Calculated properties

cesium mercury fluoride (Cs2HgF4) (space group #139) by PBE+D3(BJ) → cell volume per atom 22.5 Å³ per atom
lanthanum lutetium nickel oxide (LaLuNi2O6) (space group #44), spins ferromagnetic by GGA-PBE (remark: doubtful) → cell volume per atom 11.2 Å³ per atom
galena (lead sulfide), at 8 GPa by GGA-PBEsol → cell volume per atom 23.1 Å³ per atom; vs observed: PbS (Fm-3m) at ambient pressure: volume 25.86 Å³/atom (120 K, diffraction)
ordered Hf0.25Zr0.5Ti0.25O2 (space group #3), at 1.5 GPa by GGA-PBEsol → cell volume per atom 13.3 Å³ per atom
VO2 (vanadium dioxide) (space group #26), +3% biaxial strain in the (001) plane by revTPSS (remark: not the ground state) → cell volume per atom 11.0 Å³ per atom; vs observed: unstrained VO2 (P21/c): volume 9.84 Å³/atom (diffraction)
ordered Mg0.5Zn0.5O (space group #115), -1% biaxial strain in the (001) plane by rigid-ion Morse (force field) → cell volume per atom 11.8 Å³ per atom
ordered K3P0.5As0.5 (space group #187) by GGA-PBE → cell volume per atom 37.4 Å³ per atom
In3GaS4 (space group I-42m) by PET-MAD-S 1.6 (machine-learned potential) → cell volume per atom 24.6 Å³ per atom